- Al2Cu2Co [Imm2]: PBEsol atomic volume 12 Å³/atom
- Sn4Ge2Se3Te3 [P2/m]: PBEsol ΔHf -0.3 eV atom⁻¹
- Sn3NbSe8 [P-6m2], +2.4% uniaxial strain along [11-20]: rev-vdW-DF2 DOS within ~0.4 eV of EF 0.464 states/eV per atom
- SnSrO3 [Cmmm], on the lattice of SrTiO3: GLLB-SC (remark: doubtful) mh* (harmonic average over directions) 1.093 mₑ
- NbLaBa2O6 [C2/m], -1% biaxial strain in the (001) plane: PBEsol distance from Ba to its farthest first-shell neighbor 2.789 angstrom, strain perpendicular to the (001) plane 1.038 %
- TaFePb2O6 [Fm-3m], at 4 GPa: MACE-MPA-0 (machine-learned potential) atomic volume 13 Å³/atom
- Mg2Cu5 [I4/mmm]: PBE ΔHf 0.0 eV atom⁻¹
- FePtNi2 [C2/m]: PBEsol magnetic moment 1.1 Bohr magnetons per atom
- Fe5Co4Ni [P4/mmm], -1% biaxial strain in the (001) plane: PBEsol atomic volume 11 Å³/atom
- L10 PdFe, spins alternating (001) planes: PBEsol DOS within ~0.4 eV of EF 1.011 states/eV per atom, largest atomic spin magnetic moment 2.874 μ_B, energy relative to the ferromagnetically initialized state 64.74 meV per Fe atom; vs experiment: PdFe (P4/mmm): ordered moment 3.01 μB (for Fe, extrapolated from room temperature to 0 K, by neutron diffraction)
- ZnHf [Pm-3m]: PET-OMat-S (machine-learned potential) K0 114 GPa
- TiHfCSi [R3m], +4.5% biaxial strain in the (0001) plane: PBE atomic volume 15 Å³/atom
- Ti2CoMnO6 [R3]: rigid-ion Morse (force field) (remark: not the ground state) atomic volume 11 Å³/atom
- AlNiCo [F-43m]: SevenNet-l3i5 (machine-learned potential) (remark: without LO-TO splitting) ω_max(Γ) 306 cm-1
- YGaAlN3 [Cm], +1.5% uniaxial strain along [100]: PBE a 5.944 angstrom, lattice parameter b 10.19 angstrom, c 5.207 angstrom, theoretical density 4.793 g cm⁻³, average nearest-neighbor distance ⟨dNN⟩ 1.984 angstrom, shortest Ga–neighbor distance in the first coordination shell 1.952 angstrom
- InCuO2 [P4mm]: PBE a 4.000 angstrom, c 3.324 angstrom, theoretical density 6.568 g cm⁻³, average nearest-neighbor distance ⟨dNN⟩ 2.074 angstrom, shortest interatomic distance involving Cu 2.014 angstrom